compound, space group, case, method, remark, result, experiment
SnGeSe2, #26, -, rev-vdW-DF2, -, total magnetic moment per atom 0.00 Bohr magnetons per atom, -
Ho2Fe3Al, #166, (01-15) facet, r2SCAN, -, surface energy σ 1.56 J/m2, -
TaCr, #221, -, r2SCAN, -, heat of formation 0.08 eV per atom, -
Rb2CN2, C2/m, (20-1) surface, r2SCAN, -, surface energy σ 0.26 J/m2, -
orthorhombic MgSiN2, -, -, DD-RSH-CAM, -, computed band gap 6.48 eV, band gap = 5.6 eV (X-ray emission and absorption)
Cu2HgBr4, #121, -, HSE06, -, computed minimum direct energy gap 1.51 eV, -
2H delafossite AgAlO2, -, -, r2SCAN, -, heat of formation -2.18 eV per atom, -
K2V3O8, #100, -, r2SCAN+U, -, mean atomic volume 16.0 Å³/atom, -
B1 LaBi, -, -, r2SCAN+rVV10, -, compression modulus 53 GPa, "bulk modulus = 52 GPa (rock salt (B1), powder, high-pressure synchrotron XRD)"
YNb2Fe9, R-3m, -, r2SCAN, -, total magnetic moment per atom 1.52 Bohr magnetons per atom, -
Li3PaS4, #13, -, r2SCAN, -, density 4.06 g/cm³; formation energy with respect to competing phases -58 meV per atom; E_coh 4.54 eV per atom, -
Zn2TeS, #122, (102) facet, r2SCAN, -, surface energy σ 0.38 J/m2, -
ScAu2Al, Fm-3m, (110) surface, LDA, -, surface energy σ 1.36 J/m2, -
Sc5ZrCo4, P4/mmm, -, r2SCAN, -, mean atomic volume 17.2 Å³/atom, -
Hg4SeS3, #31, (110) facet, r2SCAN+rVV10, -, E_vac − E_VBM 5.66 eV, -
GaAs, -, (331) facet, r2SCAN, may be polar, surface energy σ 0.98 J/m2, "GaAs (F-43m): surface energy = 0.76 J/m² ((110) face, fracture surface energy)"